HSE06@PBE run on AlBN2 in Cm, C replacing N (CN) (site 5 of 6), 1/18 substitution finished: calculated energy separation between the highest filled and lowest empty states = 1.581 eV, maximum local spin moment = 0.208 Bohr magnetons
EAM (force field) run on Co4Pd3 in C2/m finished: B_0 = 186 GPa
PBE+D3(BJ) run on CuSnO2 in P4mm, 2D sheet, 3 monolayers finished: cleavage energy = 0.4 J/m²
PBEsol run on ZnSiS3 in Cc, (010) slab, 22.2 Å thick film finished: surface energy per unit area = 0.5 J/m²
PBE run on C54 TiSi2 in Fddd finished: unit cell dimension a = 4.802 Å, cell parameter along the b axis = 8.258 Å, cell length c = 8.568 Å; vs experiment: a = 4.8, b = 8.27, c = 8.55 Å (quoted from Rosenkranz and Frommeyer, on the paper's own axes)
PBEsol run on C40 tungsten silicide, (0001) slab, 11.0 Å thick film finished: surface energy per unit area = 2.2 J/m²
r2SCAN run on calcite-type manganous carbonate, Ga replacing Mn (GaMn), 1/8 substitution finished: total magnetic moment per cell = 4 Bohr magnetons, maximum local spin moment = 4.554 Bohr magnetons
r2SCAN run on InGaAl2N4 in Cm, Ge substituting for Al (site 2 of 4), 1 in 8 finished: ΔE_sub = 4.3 eV
rSCAN run on FeSi-type ruthenium monosilicide, (001) slab, 9.5 Å thick film finished: E_vac − E_F = 4.7 eV
LDA run on GdSb, (001) film, about 9 Å thick, with Y for the outermost Gd finished: net spin moment = 1.2 μB/atom
PBE run on Ti4CS in I-4m2 finished: volume = 15 Å^3/atom
PBEsol run on Sr4AlGa3Si4H4 in P3m1 finished: calculated band gap E_g = 0.2 eV
optB88-vdW run on CsScF4 in I-4m2, (100) slab, 16.2 Å thick film (remark: doubtful: it includes the strain energy of another functional's geometry) finished: surface energy per unit area = 0.1 J/m²
r2SCAN+SOC run on ThAgPO, (100) film, about 8 Å thick (on the ordered crystal's own axes), with Zr for the outermost Th finished: ionisation energy = 4.0 eV
SevenNet-0 (machine-learned potential) run on antifluorite Li2Te in Fm-3m finished: formation energy from the elements = -1.0 eV atom⁻¹; vs experiment: formation enthalpy = -1.23 eV/atom (298 K)
HSE06@PBE run on ordered Ga0.5Al0.5N in P3m1 finished: calculated minimum vertical band gap = 4.403 eV
r2SCAN+rVV10 run on Cs2AgYBr6 in Fm-3m, neutral H in an interstitial position (H_i), 30-site supercell, all Δμ = 0 relative to the elemental phases (remark: doubtful: it includes the strain energy of another functional's geometry) finished: ΔE_f = 2.3 eV
MACE-MPA-0 (machine-learned potential) run on TiMoS2Te2 in P3m1, Ga substituting for Ti, 1 in 4 (remark: doubtful: it includes the strain energy of another functional's geometry) finished: ΔE_sub = 1.9 eV
HSE06@PBE run on InGaO3 in R-3, (0001) slab, 4.7 Å thick film finished: calculated minimum vertical band gap = 2.958 eV; vs experiment: bulk InGaO3 (β-Ga2O3 type, C2/m): band gap = 3.3 eV (approximate)
RPBE run on YCI, Lu replacing Y (LuY) in a sheet, 1/8 substitution finished: E_vac − E_F = 4.3 eV
PW91 run on copper, thin film exposing the (001) face, approximately 11 Å thick finished: E_vac − E_F = 4.5 eV
LDA run on TiAl2, thin film exposing the (010) face, thickness ~12 Å, Si replacing the outermost Al atoms finished: density of states N(E) averaged over approximately E_F ± 0.2 eV = 0.568 states/eV per atom
vdW-DF-C09 run on FeNi in P-6m2, (11-20) surface, 8.8 Å film finished: net spin moment = 1.7 μB/atom
PBEsol run on TiSiC2 in P63mc, (10-10) surface, 11.2 Å film finished: calculated band gap E_g = 0.5 eV
r2SCAN run on ordered TiSi0.5Ge0.5 in C2/m, (010) slab, 7.3 Å thick film finished: mean nearest-neighbour (NN) spacing = 2.628 Å, film thickness (nucleus to nucleus) = 5.691 Å, minimum atomic pair distance r_min = 2.579 Å
PBE run on Ta4NbC5 in C2/m, (100) surface, 18.3 Å film finished: E_vac − E_F = 4.2 eV
PBE run on Li4PCl in R-3m, (11-20) slab, 4.2 Å thick film (remark: doubtful: it includes the strain energy of another functional's geometry) finished: surface energy per unit area = 0.4 J/m²
PBE run on RbTiPBr2 in P-6m2, (11-20) surface, 4.2 Å film finished: electron affinity = 2.7 eV
revPBE+D3(BJ) run on Cs2Li2BrCl3 in P-4m2 (remark: doubtful: the cell and its end members may not have kept one structure) finished: E_mix (ref. CsLiBr2 and CsLiCl2, both P4/nmm) = 7.153 meV per atom
r2SCAN run on TlAlPAs in P3m1, (11-20) slab, 12.3 Å thick film finished: surface energy per unit area = 0.4 J/m²
PBE+D3(BJ) run on GeSiO4 in Pc, neutral H interstitial, 24-atom cell finished: total magnetic moment per cell = 1 Bohr magnetons, maximum local spin moment = 0.737 Bohr magnetons
PBE run on ordered Ga0.8Al0.2Sb in Cm finished: unit cell dimension a = 7.620 Å, cell parameter along the b axis = 4.400 Å, cell length c = 18.11 Å